Computed values

PBEsol run on Co₂PtCu (Cm, #8) finished: net moment = 0.9 μB per atom
r²SCAN+rVV10 run on theophrastite (H₂NiO₂), +1.5% isotropic strain within the (0001) plane finished: net moment = 0.4 μB per atom
PW91 run on yttrium chromate(V) (I4₁/a, #88), -1% isotropic strain within the (001) plane finished: net moment = 0.2 μB per atom
r2SCAN run on Hf₂MoWFe₈ (P3m1, #156) finished: net moment = 1.4 μB per atom
PW91 run on PbRuO3 (Pm-3m) finished: net moment = 0.3 μB per atom
PBEsol run on V4GaS8 (F-43m) finished: net moment = 0.3 μB per atom [observed: saturation moment per atom = 0.062 μB]
r2SCAN run on MnPO₃ (C2/m, #12) finished: net moment = 0.0 μB per atom
PBE+U run on Sr₃MnVO₆ (R3̄c, #167) finished: net moment = 0.4 μB per atom
LDA run on cubic lanthanum orthoferrite (Pm3̄m, #221) finished: net moment = 0.6 μB per atom [observed: LaFeO3 (orthorhombic perovskite, Pnma): saturation moment per atom = 0.0088 μB (single crystal, in a saturating field, weak ferromagnetic moment of canted antiferromagnet)]
LDA (VWN) run on MoTiCr₂N₄ (P2/m, #10), with the lattice vectors of HfTiCr₂N₄ finished: net moment = 0.5 μB per atom
r2SCAN run on Co₇Ni (Pmm2, #25), +0.75% isotropic strain within the (001) plane finished: net moment = 1.6 μB per atom
r²SCAN+D3(BJ)-ATM run on VW₂NbS₈ (Pmm2, #25), -1.6% isotropic strain within the (010) plane finished: net moment = 0.1 μB per atom
PBE run on MnFeCoGa (F4̄3m, #216) finished: net moment = 0.8 μB per atom [observed: saturation moment per atom = 0.8 μB (5 K, SQUID magnetometry)]
r2SCAN run on Sr₂MnGe₂O₈ (P4bm, #100) finished: net moment = 0.2 μB per atom
PBE run on WVS₃Se (P3m1, #156) finished: net moment = 0.1 μB per atom
PBE+U run on CsRb₂FeO₃ (C2/m, #12) finished: net moment = 0.0 μB per atom